Task: estimate the r2SCAN+D4 result for hexagonal V$_{2}$O$_{5}$ [P6$_{3}$/m].
Answer: bulk modulus B 40 GPa
Experiment gives V2O5 (Pmmn) a bulk modulus of 50 GPa.

Q: What does r2SCAN+rVV10 give for tetragonal NbSc$_{2}$Ba$_{5}$O$_{9}$Br$_{2}$ [P4mm]?
A: The bulk modulus B is 76 GPa.

Q: What does DFT-r2SCAN give for orthorhombic Cd$_{2}$Rh$_{5}$SiB$_{2}$ [Pmmm]?
A: The bulk modulus B is 197 GPa.

Task: estimate the r2SCAN+rVV10 result for tetragonal Cd$_{10}$P$_{2}$O$_{4}$S$_{9}$F$_{4}$ [I$\bar{4}$].
Answer: bulk modulus B 46 GPa

Task: estimate the DFT-r2SCAN result for orthorhombic TiSi$_{2}$ [Cmmm].
Answer: bulk modulus B 133 GPa
When TiSi2 (Fddd) is measured, the bulk modulus is 148.9 GPa (single crystal, Hill average of Nakamura's measured elastic constants).

Task: estimate the DFT-r2SCAN result for dhcp Al.
Answer: bulk modulus B 92 GPa
Measurements on Al (face-centred cubic, Fm-3m) find a bulk modulus of 76.9 GPa (literature experiment).

Task: estimate the r2SCAN+rVV10 result for cubic antiperovskite Sr3SiO [Pm-3m].
Answer: bulk modulus B 54 GPa

Task: estimate the DFT-r2SCAN result for hexagonal Pt$_{6}$SrNa$_{2}$CsB$_{2}$ [P6/mmm].
Answer: bulk modulus B 85 GPa